Computed values

crystal; space group; system; theory; result; expt.
MnCo2; Fd-3m; -; r²SCAN; net magnetic moment 2.46 μB per atom; -
laitakarite (Bi4Se2S); -; -; LAK; density of states within about 0.4 eV of the Fermi level 0.126 states/eV per atom; -
ordered YSn0.5Ge0.5; C2/m, #12; SL with (m, n) = (2, 2); PBEsol; elastic Debye temperature 313.2 K; -
Sn2MoWO8; Imm2, #44; SL with (m, n) = (1, 1); CHGNet 0.3.0 (machine-learned potential); "shear modulus (Hill average) 45.99 GPa; Young's modulus (Hill average) 125.0 GPa; highest zone-centre vibration of the computed cell 676.8 cm⁻¹; Poisson's ratio (Hill average) 0.359; longitudinal speed of sound in a polycrystal 5.432 km/s; transverse speed of sound in a polycrystal 2.550 km/s"; -
Ba2Mg4CoPt; Amm2; 1 + 1 superlattice; PBEsol; net magnetic moment 0.04 μB per atom; -
Y3ZrIr4; P4/mmm, #123; -; PBEsol; density of states within about 0.4 eV of the Fermi level 0.474 states/eV per atom; -
Ti2Cu3; I4/mmm, #139; -; PBEsol; "lattice constant a 3.087 Å; lattice constant c 14.03 Å; density 7.114 g/cm³; mean distance to the nearest neighbour 2.572 Å; mean distance from Cu to its 14 nearest neighbours 2.759 Å"; a = 3.13, c = 13.95 Å
InBi; P4/nmm, #129; -; rev-vdW-DF2; calculated band gap 0.00 eV; -
Ca2La2Zn2Al; R-3m; 2 + 2 superlattice; r²SCAN; "density 4.276 g/cm³; mean distance to the nearest neighbour 3.177 Å; lattice constant a 5.199 Å; lattice constant c 25.66 Å; mean distance from Ca to its 7 nearest neighbours 3.174 Å; mean distance from La to its 7 nearest neighbours 3.348 Å"; -
CaCoAuGe2; I-4m2; -; HSEsol; calculated band gap 0.00 eV; -
AlInB4; Pmma; 2 + 2 superlattice; PBEsol; "density 5.143 g/cm³; mean distance to the nearest neighbour 2.002 Å; lattice constant a 3.089 Å; lattice constant b 3.591 Å; lattice constant c 10.77 Å; mean distance from Al to its 12 nearest neighbours 2.515 Å"; -
HfTiZr2Ta4Ge4; P4mm, #99; SL with (m, n) = (2, 2); r²SCAN; density of states within about 0.4 eV of the Fermi level 0.468 states/eV per atom; -
FeCo4Pt; Amm2; -; PBEsol; "lattice constant a 3.581 Å; lattice constant b 3.566 Å; lattice constant c 10.72 Å; density 11.81 g/cm³; mean distance to the nearest neighbour 2.480 Å; mean distance from Co to its 12 nearest neighbours 2.522 Å"; -
Zr2PdAuGa2; P-3m1, #164; SL with (m, n) = (2, 2); PET-OMAD-S (machine-learned potential); bulk modulus 124 GPa; -
LuBiO4; C2/c, #15; -; HSE06; formation energy -1.98 eV per atom; -
LuGe; Cmcm, #63; -; N12; density of states within about 0.4 eV of the Fermi level 0.433 states/eV per atom; -